First-principles data

1. CaTa2O6 (calcium tantalum oxide) in C2/m, monoclinic: SevenNet-l3i5 (machine-learned potential) V/N 14 Å³ per atom [experimental value: CaTa2O6 (Pnma): volume 12.41 Å³/atom (diffraction)]
2. Heusler Co2MnSb in Fm-3m, cubic: LDA V/N 13 Å³ per atom
3. HgLi2GeS2Te2 in C2, monoclinic: optB88-vdW V/N 26 Å³ per atom
4. Cd3SnS2Se2 in R3m, rhombohedral: PET-MAD-S 1.6 (machine-learned potential) V/N 23 Å³ per atom
5. CrMoNi8 intermetallic in P4/m, tetragonal: TM V/N 11 Å³ per atom
6. ZrCuPdAu intermetallic in Pmmm, orthorhombic: vdW-DF-cx V/N 16 Å³ per atom
7. HfTi2Pt4Sb4 (hafnium titanium platinum antimonide) in I-42m, tetragonal: PET-MAD-S 1.6 (machine-learned potential) V/N 22 Å³ per atom
8. Ga5N3As2 in R3m, at 2.5 GPa: HISS V/N 15 Å³ per atom
9. FePtAl2 intermetallic in P4/mmm, tetragonal: MACE-MPA-0 (machine-learned potential) V/N 13 Å³ per atom
10. In2Zn2FePdTi2 in P-4m2, tetragonal: r2SCAN+rVV10 (remark: doubtful) V/N 16 Å³ per atom
11. Ge5Si in P3m1, trigonal: Tersoff (force field) V/N 22 Å³ per atom
12. MoHfSi2C4 in P3m1, trigonal, -1% equibiaxial strain in (0001): PBEsol V/N 12 Å³ per atom
13. NaCdIrH6 (sodium cadmium iridium hydride) in F-43m, cubic, P = 5 GPa: r2SCAN+SOC V/N 9 Å³ per atom
14. Hf3Al2B4 (hafnium aluminum boride) in R32, rhombohedral, uniaxial strain ε = +0.8% along [1-100]: r2SCAN+SOC V/N 12 Å³ per atom
15. ZnBeI2Br2 in C2, monoclinic: HSE06+D3 V/N 35 Å³ per atom
16. ZnHg3S4 (zinc mercury sulfide) in Amm2, orthorhombic: LDA V/N 24 Å³ per atom
17. Au3Ag intermetallic in Pmm2, orthorhombic, P = 3 GPa: PET-OMat-S (machine-learned potential) V/N 18 Å³ per atom
18. HfPt2 intermetallic in I4/mmm, tetragonal: r²SCAN V/N 17 Å³ per atom
19. YScCuNi intermetallic in F-43m, cubic: r²SCAN V/N 18 Å³ per atom
20. BeHF in I212121: rVV10 V/N 10 Å³ per atom
21. AlAgSiTeSe3 in P1, triclinic: r²SCAN V/N 26 Å³ per atom
22. LiNbO3-type ZnGeO3: HISS V/N 9 Å³ per atom
23. Ir2LaB2N in I4/mmm, tetragonal, uniaxial strain ε = -0.8% along [001]: SCAN+rVV10 V/N 12 Å³ per atom
24. Zn3S2Se in P3m1, trigonal: LDA V/N 19 Å³ per atom
25. 1T-TiSe2: r2SCAN+D3(BJ) V/N 22 Å³ per atom [experimental value: volume 21.80 Å³/atom (diffraction)]
26. Sn2GePb5 in Cmm2, +2% biaxial strain in the (001) plane: PET-OMAD-S (machine-learned potential) V/N 38 Å³ per atom
27. NbPtCu4 intermetallic in F-43m, cubic: MS-PBEl V/N 13 Å³ per atom
28. LaAgGa2Al intermetallic in I-4m2, tetragonal: r²SCAN V/N 20 Å³ per atom
29. In4N3As in Pm, monoclinic: PET-OMat-S (machine-learned potential) V/N 19 Å³ per atom
30. Mg2HfZr7Zn2 in I4mm, +3% uniaxial strain along [001]: HSE06 V/N 22 Å³ per atom
31. ScBiS2 (scandium bismuth sulfide) in C2/c, monoclinic: HSE06 V/N 25 Å³ per atom
32. Hf3CN2 in I4/mmm, tetragonal: rSCAN V/N 12 Å³ per atom